First-principles data

Compound, Space group, Case, Method, Remark, Result, expt.
Ca3GaO, "Pm-3m, No. 221", -, WC, -, "near-Fermi-level density of states (DOS, window half-width ≈ 0.4 eV) 0.573 states/eV per atom", -
Ga2PSb, R3m, -2.4% biaxial strain in the (0001) plane, MACE-MPA-0 (machine-learned potential), without LO-TO splitting, highest optical phonon frequency at Γ 359 cm⁻¹, -
Ba2LaTaO6, "C2/m, No. 12", -, optB88-vdW, -, ΔEf -3.5 eV/atom, -
Ta2Si, I4/mcm, "+2.4% uniaxial strain along [100], other dimensions held", r²SCAN, without LO-TO splitting, highest optical phonon frequency at Γ 430 cm⁻¹, -
C16 Zr2Ni, -, -, HSE, -, atomic volume 18 Å³ per atom, volume 18.32 Å³/atom (diffraction)
Zr3Pt2NiGa3, "P-62m, No. 189", -, PET-OMat-S (machine-learned potential), -, ΔEf -0.9 eV/atom, -
NaAg2InCl6, R3, -1.5% biaxial strain in the (0001) plane, optB88-vdW, -, theoretical Eg 1.8 eV, -
CuC2NH2Br, P-1, -, HSE06+D3(BJ), -, atomic volume 13 Å³ per atom, "volume 13.89 Å³/atom (120 K, diffraction)"
ordered Sc0.6In0.2Ga0.2N, "Imm2, No. 44", -, GGA-PBEsol, without LO-TO splitting, highest optical phonon frequency at Γ 642 cm⁻¹, -
Ti6PdAs2, P-62m, -, r²SCAN, -, phonon contribution to the basal-plane electrical resistivity at 300 K 119.4 uOhm cm; c-axis ρe-ph at 300 K 31.13 uOhm cm; λe-ph 0.507; electronic mean free path ℓ at 300 K 2.625 nm, -
PtCo2, "Cmcm, No. 63", -, rev-vdW-DF2, -, net magnetization 1.3 μ_B/atom, -
Pb2CuS3, Immm, -, HSE12, without LO-TO splitting, highest optical phonon frequency at Γ 322 cm⁻¹, -